With r²SCAN, we obtain for KLi2AlF6 (space group P63mc) a formation energy of -3.4 eV per atom.
With r²SCAN, we obtain for Ti2CoB2 (space group Cmmm) a formation energy of -0.8 eV per atom.
Calculations on Na10Mn13P12 (space group P-4m2) with r²SCAN yield a formation energy of -0.7 eV per atom.
With vdW-DF3-opt2, we obtain for TcOCl2F (space group Immm) a formation energy of -1.3 eV per atom.
Calculations on ScTi5Cl12 (space group P1) with r²SCAN+U+rVV10 yield a formation energy of -1.9 eV per atom.
Calculations on Cs2NaGaAs2 (space group Ibam) with GGA-PBE yield a formation energy of -0.5 eV per atom.
Calculations on AsTeCl (space group P63mc) with r²SCAN+rVV10 yield a formation energy of -0.4 eV per atom.
With r²SCAN, we obtain for Ag2LaLuS4 (space group Pc) a formation energy of -1.5 eV per atom.
Calculations on Ta5NiAl2 (space group I4/mcm) with r²SCAN yield a formation energy of -0.2 eV per atom.
Calculations on ReGaSi (space group P4/nmm) with r²SCAN yield a formation energy of -0.3 eV per atom.
With PBE0, we obtain for BaSiO3 (space group P21) a formation energy of -3.1 eV per atom. Experimentally, BaSiO3 (P212121) has a formation enthalpy of -1628 kJ/mol, or -3.375 eV/atom (298 K, calorimetry).
Calculations on NaMgP (space group P-43m) with HSEsol yield a formation energy of -0.7 eV per atom.
With r²SCAN, we obtain for BaMnCuP2 (space group I-4m2) a formation energy of -0.9 eV per atom.
With r²SCAN, we obtain for Ca2Ru(CN)4 (space group P-1) a formation energy of -0.5 eV per atom.
With r²SCAN, we obtain for KMnO2 (space group I-42d) a formation energy of -1.9 eV per atom.
Calculations on CuNbW2S6 (space group Amm2) with GGA-PBE yield a formation energy of -0.8 eV per atom.
With r²SCANh, we obtain for LuTaO4 (space group P4/nbm) a formation energy of -3.5 eV per atom.
With r²SCAN+rVV10, we obtain for Fe3GaS6 (space group P1) a formation energy of -0.5 eV per atom.
Calculations on Tl2V2HBr5 (space group Cm) with r²SCAN+U+rVV10 yield a formation energy of -0.9 eV per atom.
Calculations on tetragonal Ag2CdI4 (space group I-42m) with r²SCAN+rVV10 yield a formation energy of -0.4 eV per atom.
Calculations on CaCu2As2 (space group I4/mmm) with r²SCAN+rVV10 yield a formation energy of -0.6 eV per atom.
With r²SCAN, we obtain for rhombohedral La2Co7 a formation energy of 0.1 eV per atom.
Calculations on α-CdSO4 (space group Pmn21) with r²SCANh yield a formation energy of -1.6 eV per atom. Measurements on it find a formation enthalpy of -933.5 kJ/mol (298 K).
Calculations on Al4Si4C7 (space group P-3m1) with GGA-PBE yield a formation energy of -0.1 eV per atom.
With r²SCAN+U, we obtain for Na2FeF6 (space group P42/mnm) a formation energy of -2.6 eV per atom.
With r²SCAN, we obtain for RbHfTe3 (space group P63/mmc) a formation energy of -1.0 eV per atom.
With r²SCAN, we obtain for Tl4MnS3 (space group P3m1) a formation energy of -0.6 eV per atom.
With r²SCAN+U, we obtain for BiCrO3 (space group Fd-3m) a formation energy of -1.7 eV per atom.
With r²SCAN, we obtain for KAgNb2O6 (space group R3m) a formation energy of -2.4 eV per atom.
Calculations on CsAgCl2 (space group Cccm) with r²SCAN yield a formation energy of -1.4 eV per atom.
With r²SCAN, we obtain for TaNbC2 (space group R-3m) a formation energy of -0.7 eV per atom.
With r²SCAN, we obtain for TcO(SO4) (space group C2/c) a formation energy of -1.4 eV per atom.